First-principles data

We ran DFT (PBEsol) on barium iron tantalate (Ba2FeTaO6) (space group P4/mmm, #123) (pressurized to 3 GPa) and found that its cell volume per atom is 12.8 Å³ per atom.

We ran MEAM (force field) on MnFeNi6 (space group P4/mmm, #123) (+0.5% isotropic strain within the (100) plane) and found that its cell volume per atom is 11.3 Å³ per atom.

We ran DFT (PBE) on NiO (space group Fm-3m) (at 20 GPa) (remark: doubtful) and found that its cell volume per atom is 8.3 Å³ per atom. In the lab, NiO (Fm-3m) at ambient pressure shows a volume of 9.11 Å³/atom (diffraction).

We ran SevenNet-0 (machine-learned potential) on Sr2HfFeO6 (space group Fm-3m, #225) (+0.8% isotropic strain within the (001) plane) and found that its cell volume per atom is 13.0 Å³ per atom.